Computed values

As measured, LaAg (Pm-3m) has a C44 of 20.9 GPa (270 K, elastic constant measurement). Within B3LYP, B2 LaAg is found to have an elastic stiffness coefficient c33 of 72.8 GPa, an elastic stiffness coefficient c44 of 20.8 GPa and an elastic stiffness coefficient c66 of 20.8 GPa.
Within r2SCAN+rVV10, LiCaAlF6 (P-31c) is found to have an elastic stiffness coefficient c33 of 114 GPa, an elastic stiffness coefficient c44 of 55.9 GPa and an elastic stiffness coefficient c66 of 40.1 GPa.
Within BEEF-vdW, Ca₄Al₆WO₁₆ (#217) is found to have an elastic stiffness coefficient c33 of 107 GPa, an elastic stiffness coefficient c44 of 52.6 GPa and an elastic stiffness coefficient c66 of 52.6 GPa.
Experiment gives Si (Fd-3m) a C33 of 166.1 GPa (single crystal, sample axes, axes 1 and 2 not cube axes, laser ultrasonics group velocity) and a C44 of 80.36 GPa. Within revPBE, diamond cubic Si (Fd-3m) is found to have an elastic stiffness coefficient c33 of 150 GPa, an elastic stiffness coefficient c44 of 73.7 GPa and an elastic stiffness coefficient c66 of 73.7 GPa.
Within optB86b-vdW, spinel ZnCr₂S₄ is found to have an elastic stiffness coefficient c33 of 135 GPa, an elastic stiffness coefficient c44 of 45.1 GPa and an elastic stiffness coefficient c66 of 45.1 GPa.
cubic BaSnO₃ (#221) was studied in SCAN, where its elastic stiffness coefficient c33 equals 294 GPa, its elastic stiffness coefficient c44 equals 102 GPa and its elastic stiffness coefficient c66 equals 102 GPa.
In the lab, Au (Fm-3m) shows a C44 of 42 GPa (cubic, single crystal, 296.5 K). Au (Fm-3m) was studied in HSEsol, where its elastic stiffness coefficient c33 equals 191 GPa, its elastic stiffness coefficient c44 equals 41.3 GPa and its elastic stiffness coefficient c66 equals 41.3 GPa.
beta-FeB (Pnma) was studied in rVV10, where its elastic stiffness coefficient c33 equals 506 GPa, its elastic stiffness coefficient c44 equals 204 GPa and its elastic stiffness coefficient c66 equals 196 GPa.
As measured, Pb (Fm-3m) has a C44 of 14.98 GPa (fcc, single crystal, 296 K). Pb (Fm-3m) was studied in r2SCAN+rVV10, where its elastic stiffness coefficient c33 equals 55.2 GPa, its elastic stiffness coefficient c44 equals 19.1 GPa and its elastic stiffness coefficient c66 equals 19.1 GPa.
rock-salt YSb (Fm-3m) was studied in rVV10, where its elastic stiffness coefficient c33 equals 143 GPa, its elastic stiffness coefficient c44 equals 24.3 GPa and its elastic stiffness coefficient c66 equals 24.3 GPa.
Experimentally, Sr2RuO4 (I4/mmm) has a C33 of 257.2 GPa (tetragonal layered perovskite, single crystal, 4 K, resonant ultrasound spectroscopy), a C44 of 65.7 GPa (300 K, resonant ultrasound spectroscopy) and a C66 of 65.5 GPa (tetragonal layered perovskite, single crystal, 4 K, resonant ultrasound spectroscopy). Within r2SCAN+D4, layered perovskite Sr₂RuO₄ (#139) is found to have an elastic stiffness coefficient c33 of 258 GPa, an elastic stiffness coefficient c44 of 65.1 GPa and an elastic stiffness coefficient c66 of 59.0 GPa.
Within MS2, hexagonal La2O3 (P-3m1) is found to have an elastic stiffness coefficient c33 of 134 GPa, an elastic stiffness coefficient c44 of 62.7 GPa and an elastic stiffness coefficient c66 of 42.4 GPa.
alpha-La was studied in revPBE, where its elastic stiffness coefficient c33 equals 48.3 GPa, its elastic stiffness coefficient c44 equals 13.3 GPa and its elastic stiffness coefficient c66 equals 14.4 GPa.
CaPtO₃ (#63) was studied in r2SCAN+rVV10, where its elastic stiffness coefficient c33 equals 344 GPa, its elastic stiffness coefficient c44 equals 75.5 GPa and its elastic stiffness coefficient c66 equals 99.5 GPa.
Within vdW-DF3-opt2, KTP-type RbTiO(PO₄) is found to have an elastic stiffness coefficient c33 of 164 GPa, an elastic stiffness coefficient c44 of 54.1 GPa and an elastic stiffness coefficient c66 of 44.8 GPa.
In experiments on PbTe (Fm-3m), the C44 is 13 GPa (302 K, ultrasonic pulse-echo). Within PBE0, B1 PbTe is found to have an elastic stiffness coefficient c33 of 116 GPa, an elastic stiffness coefficient c44 of 15.8 GPa and an elastic stiffness coefficient c66 of 15.8 GPa.
Experiment gives AgGaS2 (I-42d) a C33 of 75.8 GPa (chalcopyrite, Brillouin scattering), a C44 of 24.1 GPa (chalcopyrite, Brillouin scattering) and a C66 of 30.8 GPa (chalcopyrite, Brillouin scattering). tetragonal AgGaS₂ was studied in PBE+D3, where its elastic stiffness coefficient c33 equals 77.7 GPa, its elastic stiffness coefficient c44 equals 21.7 GPa and its elastic stiffness coefficient c66 equals 32.4 GPa.
When Mn3Al2Si3O12 (Ia-3d) is measured, the C44 is 95.2 GPa (spessartite, garnet, single crystal, 298 K, 95 mol% spessartite). Mn3Al2Si3O12 (Ia-3d) was studied in r2SCANh, where its elastic stiffness coefficient c33 equals 317 GPa, its elastic stiffness coefficient c44 equals 95.2 GPa and its elastic stiffness coefficient c66 equals 95.2 GPa.
In the lab, Li2O (Fm-3m) shows a C44 of 67 GPa. alpha-Li₂O was studied in hybrid DFT (HSE06), where its elastic stiffness coefficient c33 equals 220 GPa, its elastic stiffness coefficient c44 equals 62.7 GPa and its elastic stiffness coefficient c66 equals 62.7 GPa.
In the lab, HfC (Fm-3m) shows a C44 of 180 GPa. Within DFT-PBE, rock-salt HfC (Fm-3m) is found to have an elastic stiffness coefficient c33 of 499 GPa, an elastic stiffness coefficient c44 of 171 GPa and an elastic stiffness coefficient c66 of 171 GPa.
Measurements on ZrB2 (P6/mmm) find a C33 of 436 GPa (hexagonal), a C44 of 247.5 GPa (single crystal, 300 K) and a C66 of 255.4 GPa (single crystal, 300 K, rectangular parallelepiped resonance). Within RPBE, AlB2-type ZrB₂ is found to have an elastic stiffness coefficient c33 of 415 GPa, an elastic stiffness coefficient c44 of 240 GPa and an elastic stiffness coefficient c66 of 245 GPa.
scheelite-type BaWO₄ (#88) was studied in DFT-PBE, where its elastic stiffness coefficient c33 equals 76.8 GPa, its elastic stiffness coefficient c44 equals 24.9 GPa and its elastic stiffness coefficient c66 equals 29.1 GPa.
Within DFT-PBE, brownmillerite-type Ca₂Fe₂O₅ is found to have an elastic stiffness coefficient c33 of 190 GPa, an elastic stiffness coefficient c44 of 59.2 GPa and an elastic stiffness coefficient c66 of 56.3 GPa.
Measurements on HgSe (F-43m) find a C44 of 23.07 GPa (0 K, 10 MHz ultrasonic pulse-echo). Within rev-vdW-DF2, tiemannite (HgSe) is found to have an elastic stiffness coefficient c33 of 54.0 GPa, an elastic stiffness coefficient c44 of 18.9 GPa and an elastic stiffness coefficient c66 of 18.9 GPa.